Simulation summary

Within rev-vdW-DF2, a 2D form of ε-gallium monotelluride (space group P6̄m2, No. 187) (1 ML) is found to have an electron affinity (EA) of 4.05 eV.
Al₃FeCo₂Ni₂ (space group I4mm, No. 107) was studied in EAM (force field), where its volume per atom equals 12.7 Å³ per atom.
ScZn₂Te₃H (112̄0) (space group P6̄m2, No. 187) (5.8 Å thick film) was studied in DFT (PBEsol), where its electron affinity (EA) equals 4.52 eV.
GaAl₂In₂Sb₅ (space group Cm, No. 8) was studied in r2SCAN+D3(BJ) (remark: doubtful: it includes the strain energy of another functional's geometry), where its mixing energy relative to GaAl₄Sb₅ and GaIn₄Sb₅ in the Imm2 structure equals 2.541 meV/atom.
A neutral zinc vacancy (site 2 of 3) in Mg₂Zn₃S₅ (space group Cm, No. 8) (30 atoms per supercell) was studied in DFT (r2SCAN), where its total spin moment ms of the cell equals 2 μB and its largest local spin magnetic moment μ_spin equals 0.317 μB.
Within DFT (r2SCAN), Pd₂Ni₃ (100) (space group C2/m, No. 12) (11.2 Å thick film) is found to have a calculated energy gap of 0.00 eV.
tantalum tetratelluride (TaTe₄) (space group P4/mcc, No. 124) was studied in HSEsol, where its calculated energy gap equals 0.00 eV. When TaTe4 (P4/mcc) is measured, the band gap is 0 eV (metallic, no gap).
Within DFT (r2SCAN), a neutral tantalum vacancy (site 4 of 4) in Ta₂VN₃ (space group P3, No. 143) (36 atoms per supercell) is found to have a density of electronic states g(E) within roughly 0.4 eV on either side of the Fermi level of 0.245 states/eV per atom.
Within MACE-MPA-0 (machine-learned potential), ZnCdTiSnO₆ (space group R3, No. 146) is found to have a G_VRH of 38.24 GPa, a modulus of elasticity (Hill average) of 96.14 GPa, a second-order elastic constant C11 of 229.2 GPa, a second-order elastic constant C12 of 99.23 GPa, a second-order elastic constant C13 of 26.27 GPa and a second-order elastic constant C33 of 44.45 GPa.
Within DFT (PBEsol), gallium on the zinc site (next to 6 Ge, 4 Ti and 2 Zn) in Zn₃Ti₂Ge₃ (space group C2/m, No. 12) (sublattice concentration 1/9) is found to have an a-axis length of 9.423 Å, a unit cell dimension b of 3.703 Å, a c lattice constant of 7.448 Å, a mean dopant–neighbour distance over the 12 closest atoms of 2.800 Å and a ΔV/V (per-atom volumes) of 0.302 %.
PdNiGe₂ (100) (space group Pmn2₁, No. 31) (7.0 Å thick film) was studied in DFT (PBE), where its density of electronic states g(E) within roughly 0.2 eV on either side of the Fermi level equals 0.450 states/eV per atom.
A neutral Sn vacancy in Zr6AlSn (space group Pm-3) (32-atom cell) was studied in DFT (r2SCAN), where its mean outward relaxation of the nearest neighbours around the defect equals -0.009 Å and its maximum atomic displacement in the host lattice equals 0.019 Å.
Within DFT (PBEsol), a neutral Ni-on-Si antisite (site 1 of 2) in CoNiSi2 (space group Pmn21) (under -1.5% of biaxial strain in the (100) plane (on the ordered crystal's own axes), 32-atom cell) is found to have a density of electronic states g(E) within roughly 0.4 eV on either side of the Fermi level of 0.503 states/eV per atom, a spin polarisation of the electronic states near the Fermi level of -8.70 %, a total spin moment ms of the cell of 1.265 μB and a largest local spin magnetic moment μ_spin of 0.492 μB.
Within DFT-LDA, B11 ZrAg (100) (space group P4/nmm, No. 129) (6.9 Å thick film) is found to have a workfunction of 3.83 eV.
A neutral indium-on-antimony antisite defect (site 1 of 2) in In₄PAsSb₂ (space group R3m, No. 160) (32-atom supercell, referenced to the pure elements) was studied in PET-OMat-S (machine-learned potential), where its defect formation enthalpy ΔHf equals 1.11 eV.
Within DFT (PBEsol), the (100) surface of Sr2TiSnO6 (space group I4/m) (11.2 Å film) is found to have a γ_surf of 1.15 J m⁻².
Within DFT (r2SCAN), RuNi₂Si₆ (001) (space group Immm, No. 71) (11.7 Å thick film) is found to have a workfunction of 5.03 eV.
Within MS2, SnSiO₄ (010) (space group Cmmm, No. 65) (12.9 Å thick film) is found to have a calculated minimum direct band gap of 1.880 eV.
Within DFT (PBEsol), the (010) surface of AlCu (space group P21/m) (6.8 Å film) is found to have a workfunction of 4.22 eV.
The (0001) surface of rhombohedral YOF (space group R-3m) (18.8 Å film) was studied in DFT (PBEsol), where its calculated minimum direct band gap equals 4.735 eV. In experiments on bulk YOF (R-3m), the band gap is 7.2 eV (powder).
Within DFT (PBE), Co₄AlSiO₈ (space group I4̄m2, No. 119) is found to have an a-axis length of 5.810 Å and a c lattice constant of 8.214 Å.
Within DFT (PBEsol), a neutral O vacancy in CdO (space group P42/mnm) (32-atom cell) is found to have a calculated width of the largest electronic gap close to EF of 1.034 eV and a calculated electronic gap between occupied and empty levels of 1.034 eV. In the lab, undoped CdO (Fm-3m) shows an optical gap of 2.2 eV.
Within DFT (PBEsol), a (101̄0)-oriented surface of molybdenum monophosphide (MoP) (space group P6₃/mmc, No. 194) (8.3 Å thick film) is found to have a workfunction of 4.80 eV.
The (001) surface of CrGeTe2 (space group Pnnm) (4.0 Å film) was studied in DFT (PBEsol), where its workfunction equals 4.28 eV.
A 2D form of rhombohedral bismuth triselenide (space group R3̄m, No. 166) (thickness of 3 layers) was studied in MACE-MPA-0+D3(BJ) (machine-learned potential), where its cleavage energy equals 0.37 J m⁻².
Arsenic on the sulfur site (site 2 of 2) in In₃GaSe₂S₂ (space group P3m1, No. 156) (sublattice concentration 1/8) was studied in PBE+D3(BJ) (remark: doubtful: the moment doesn't fit the electron count, so bands are partly filled on this k-mesh), where its total spin moment ms of the cell equals 0.555 μB and its largest local spin magnetic moment μ_spin equals 0.062 μB.
Within RPBE, HfZrTi₂O₈ (space group Pm, No. 6) is found to have a ΔEf of -3.10 eV per atom.
Ba₂ZrPbO₆ (space group I4/m, No. 87) was studied in SevenNet-l3i5+D3(BJ) (machine-learned potential), where its volume per atom equals 15.6 Å³ per atom.
The (11-20) surface of Ga2AsSb (space group P3m1) (8.4 Å film) was studied in DFT (PBE), where its E_vac − E_VBM equals 4.92 eV.
Within SevenNet-0 (machine-learned potential), B20 manganese silicide is found to have a volume per atom of 11.6 Å³ per atom. Experiment gives MnSi (P213) a volume of 11.82 Å³/atom (diffraction).
Within DFT (r2SCAN), oxygen on the nitrogen site (site 6 of 6) in Hf₂ZrTa₃N₆ (space group P3m1, No. 156) (sublattice concentration 1/24) is found to have an a-axis length of 3.037 Å, a c lattice constant of 16.73 Å, a mean dopant–neighbour distance over the 6 closest atoms of 2.280 Å and a ΔV/V (per-atom volumes) of 0.153 %.
Within DFT (r2SCAN), P substituting for Ge in LiAlGe (space group F-43m) (1 in 16) is found to have an a-axis length of 5.945 Å, a mean dopant–neighbour distance over the 8 closest atoms of 2.577 Å and a ΔV/V (per-atom volumes) of -0.791 %.